Simulation summary

Crystal; Symmetry; System; Functional; Remark; Result; expt.
Hf2ZrS6; Cm, #8; -; r2SCAN meta-GGA; -; "lattice constant a 18.75 Å; lattice constant b 3.690 Å; lattice constant c 5.925 Å; density 5.190 g/cm³; mean distance to the nearest neighbour 2.526 Å; β of the conventional cell 90.50 °"; -
Hf2Si; I4/mcm, #140; -; r2SCAN meta-GGA; -; "lattice constant a 6.559 Å; lattice constant c 5.169 Å; density 11.50 g/cm³; mean distance to the nearest neighbour 2.723 Å; shortest distance from Hf to its first shell of neighbours 2.793 Å; longest distance from Hf to its first shell of neighbours 3.501 Å"; a = 6.48, c = 5.21 Å (tetragonal), density 11.7 g/cm³ (tetragonal, calculated from lattice constants)
InGaZnO4; R3m, #160; -3% strain applied along the [11-20] axis; r2SCAN meta-GGA; -; "lattice constant a 3.318 Å; lattice constant c 25.97 Å; density 6.459 g/cm³; mean distance to the nearest neighbour 1.975 Å; shortest distance from O to its first shell of neighbours 1.891 Å; longest distance from O to its first shell of neighbours 2.206 Å"; InGaZnO4 (R-3m): density 6.1 g/cm³ (single crystal, epitaxial film, X-ray reflectivity)
BaMn2Sb2; I4/mmm; -; DFT (PBEsol); not the ground state; "lattice constant a 4.432 Å; lattice constant c 12.58 Å; density 6.596 g/cm³; mean distance to the nearest neighbour 2.828 Å; shortest distance from Sb to its first shell of neighbours 2.644 Å; longest distance from Sb to its first shell of neighbours 2.644 Å"; a = 4.397, c = 14.33 Å (tetragonal ThCr2Si2-type, single crystal, 300 K, single-crystal XRD)